Crystal & Symmetry & System & experimental value & Functional & Average volume per atom [Å3/atom] \\
\hline
ordered Mg$_{0.5}$Hg$_{0.25}$Zn$_{0.25}$S & I$\bar{4}$2m & - & - & r2SCAN meta-GGA & 22.5 \\
Hg$_3$TeS$_2$ & Cc & - & - & r2SCAN+rVV10 & 28.4 \\
ordered AgTe$_{0.5}$S$_{1.5}$ & Cc & - & volume = 22.90 Å³/atom (diffraction) & r2SCAN+rVV10 & 22.6 \\
GaIrO$_4$ & P2$_1$/c & - & - & r2SCAN meta-GGA & 10.3 \\
ZnMn4S8 & R-3m & - & - & r2SCAN meta-GGA & 18.7 \\
Y11Al20MoO48 & F222 & - & - & r2SCAN meta-GGA & 10.7 \\
WTc$_2$P$_{12}$ & C2/c & - & - & r2SCAN meta-GGA & 15.4 \\
CaAg$_4$Zn$_7$In$_4$Te$_{16}$ & I$\bar{4}$ & spin-paired calculation & - & HSEsol & 31.1 \\